fcc lanthanum by PET-OMat-S (machine-learned potential) -> volume per atom 37 Å^3/atom; vs measured: volume = 37.03 Å³/atom (diffraction)
1T-titanium ditelluride in P-3m1, #164, at 1 GPa by optB88-vdW -> volume per atom 27 Å^3/atom; vs measured: TiTe2 (P-3m1) at ambient pressure: volume = 26.76 Å³/atom (diffraction)
NaCl-type scandium monosulfide by DFT (PBEsol) -> volume per atom 17 Å^3/atom; vs measured: volume = 17.23 Å³/atom (diffraction)
AlBN2 in P-4m2, #115, +2% biaxial strain in the (110) plane by MACE-MPA-0 (machine-learned potential) -> volume per atom 8 Å^3/atom
IGZO in R3m, #160, -2% uniaxial strain along [11-20] by DFT (PBEsol) -> volume per atom 12 Å^3/atom
chromium iron oxide (CrFe3O6) in R3, #146 by DFT (PBE) -> volume per atom 10 Å^3/atom
LaScGe in I4/mmm by DFT (PBEsol) -> volume per atom 25 Å^3/atom
Si in Ia-3 by MACE-MPA-0 (machine-learned potential) -> volume per atom 18 Å^3/atom; vs measured: volume = 18.26 Å³/atom (diffraction)